First-principles data

According to HISS, HoNi3B2 in P6/mmm (remark: not the ground state) has a near-EF spin polarization of 41.68 % and a maximum site-projected spin moment of 4.011 Bohr magnetons.
At the LDA level, CrIr4 in I4/m (on the lattice of CrCo4) shows a mean density of states in a window of roughly ±0.2 eV centred on EF of 0.632 states/eV per atom.
At the PBEsol level, CdAs2 in Pna21 shows a ΔEf of 0.0 eV per atom. Measurements on CdAs2 (tetragonal, I4122) find a formation enthalpy of -17.5 kJ/mol (298 K).
According to PBEsol, Si in C2/m (remark: without LO-TO splitting) has a highest optical phonon frequency at Γ of 532 cm⁻¹. Experimentally, Si (Fd-3m) has a highest zone-centre phonon of 521 cm⁻¹ (at room temperature, by Raman spectroscopy).
According to r²SCAN, HgScAlSe₂Te₂ in C2 has a ΔEf of -0.8 eV per atom.
According to rVV10, C₁₆H₆N₄O₄ in P2₁ (pressurized to 6 GPa) (remark: without LO-TO splitting) has a highest optical phonon frequency at Γ of 3295 cm⁻¹.
At the r2SCAN+D3(BJ) level, Au₂GeSe₃ in Cmc2₁ (-0.75% (100) biaxial strain) shows a V/N of 26 A^3/atom.
At the vdW-DF-C09 level, ZrNiSi in P6̄2m (remark: doubtful: it includes the strain energy of another functional's geometry) shows a ΔEf of -0.9 eV per atom.